First-principles data

r2SCAN gives a neutral Ti-on-Hf antisite defect in HfTi$_3$C$_2$ (P-3m1) (36-atom cell) a N(E) within ~0.4 eV of E$_F$ of 0.764 states/eV per atom.
HSE06 predicts that Ta$_4$C$_2$SbAs (P-6m2) has a N(E) within ~0.4 eV of E$_F$ of 0.307 states/eV per atom.
HSE06 gives Sr$_4$GaSi$_3$ (Pmm2) a N(E) within ~0.4 eV of E$_F$ of 0.256 states/eV per atom.
r²SCAN+rVV10 gives a Zr dopant on a Nb site (site 2 of 3) in Nb$_5$Cr (Cmmm) (2.22% Zr) (remark: doubtful) a N(E) within ~0.4 eV of E$_F$ of 1.187 states/eV per atom.
r²SCAN+D3(BJ)-ATM+SOC predicts that Nb$_3$Mo$_3$CN$_5$ (P3m1) has a N(E) within ~0.4 eV of E$_F$ of 0.438 states/eV per atom.
SCAN+rVV10 predicts that Mn2AlB2 MAB phase (Cmmm) has a N(E) within ~0.4 eV of E$_F$ of 0.376 states/eV per atom, a near-E$_F$ spin polarization of 40.16 % and a maximum site-projected spin moment of 0.528 Bohr magnetons. In the lab, it shows an ordered moment of 0.71 μB (for Mn, 1.6 K, neutron powder diffraction).
PBEsol+D3(BJ) predicts that Ga substituting for Al in Ag2Zn3Al2 (C2/m) (1 in 8) has a N(E) within ~0.4 eV of E$_F$ of 0.316 states/eV per atom.
r2SCAN gives YNi$_3$Zn$_2$ (Cmmm) a N(E) within ~0.4 eV of E$_F$ of 0.585 states/eV per atom.